Formula  Space group  System  Functional  Remark  Result  expt.
LaCu  R-3m  -  SevenNet-l3i5 (machine-learned potential)  -  formation energy -0.22 eV/atom  -
Ti3Si  I4/mmm, tetragonal  -  r2SCAN meta-GGA  -  phonon-limited resistivity at 300 K 44.3 μΩ cm  -
BaPb2S3  Immm, orthorhombic  -  BLYP  doubtful  hole mass (harmonic mean over directions) 0.341 m_e  -
Hf2Pt2ZnHg  C2/m  +1.6% biaxial strain in the (001) plane  DFT (PBEsol)  -  density of states within about 0.2 eV of the Fermi level 0.395 states/eV per atom; energy relative to the unstrained cell 6.937 meV/atom; mean in-plane stress, positive in tension 3.846 GPa  -
CuZn2Ga  P63/mmc  -  DFT (PBEsol)  without LO-TO splitting  highest zone-center phonon frequency 230 cm-1  -
ST12 Ge  -  +1.5% biaxial strain in the (001) plane  N12-SX  -  computed band gap 0.84 eV  -
Na2LiTaSSe3  Cm, monoclinic  -  HSE06 hybrid DFT  doubtful: it includes the strain energy of another functional's geometry  energy of mixing from Li3TaSSe3 and Na3TaSSe3 in the R3m structure -3.839 meV/atom  -
BaAu3Si  R3m, rhombohedral  -  HSE12s  -  lowest optical phonon at the zone centre (negative if imaginary) 34.02 cm⁻¹  -
Al2TeSe4  I4/m, tetragonal  -  DD-PBE0  -  computed smallest direct gap 2.521 eV  -
GaAl2BN4  I-4, tetragonal  at 2 GPa  M05  -  computed smallest direct gap 5.183 eV  -
ferroelectric LiTaO3  R3c, rhombohedral  +1.6% biaxial strain in the (10-10) plane, other dimensions held  r2SCAN meta-GGA  without LO-TO splitting  highest zone-center phonon frequency 903 cm-1  -
FrKCl2  R-3m, rhombohedral  -  LDA+SOC  -  formation energy -2.06 eV/atom  -
B20 NiSi  -  -  r2SCAN meta-GGA  -  density 6.476 g/cm³; mean distance to the nearest neighbour 2.334 Å; lattice constant a 4.465 Å; mean distance from the Si site to its 13 nearest neighbours 2.560 Å  NiSi (Pnma): density = 5.99 g/cm³
CsNaHgTe2  I-4m2, tetragonal  -  WC  without LO-TO splitting  highest zone-center phonon frequency 199 cm-1  -
Ti3ReCo2  P4/mmm, tetragonal  -  HSE06 hybrid DFT  -  formation energy -0.28 eV/atom  -
NbPt4  I4/m, tetragonal  -  DFT (PBEsol)  -  density of states within about 0.2 eV of the Fermi level 1.010 states/eV per atom; shear modulus (Hill average) 105.3 GPa; Young's modulus (Hill average) 280.8 GPa; elastic constant C11 401.3 GPa; elastic constant C12 205.8 GPa; elastic constant C13 229.0 GPa  -
Cd2HgSTe2  P3m1  -  PET-OMat-S (machine-learned potential)  -  formation energy -0.38 eV/atom  -
Sr2CuIn3  Cm, monoclinic  on the lattice of Sr2AuIn3  HSE06 hybrid DFT  -  computed band gap 0.00 eV  -
Ba3HfZrTiO9  P3m1  -  M06-SX  -  computed band gap 4.72 eV  -
Cu2HgGeTe2SSe  Cm, monoclinic  -  HSE06 hybrid DFT  doubtful  computed band gap 0.39 eV  -
In3P2As  C222, orthorhombic  -  r2SCAN meta-GGA  -  formation energy -0.38 eV/atom  -
ordered CdIn0.5Al1.5O4  R-3m, rhombohedral  -  HSE06 hybrid DFT  -  computed smallest direct gap 3.741 eV  -
zincblende InP  F-43m, cubic  +2% biaxial strain in the (110) plane  r2SCAN meta-GGA  -  volume 26.5 Å³/atom  unstrained InP (F-43m): volume = 25.27 Å³/atom (diffraction)
Zn3Ag  Cmmm  -  r2SCAN+D3(BJ)  -  density of states within about 0.2 eV of the Fermi level 0.228 states/eV per atom; mean Fermi velocity 11.51 10⁵ m/s  -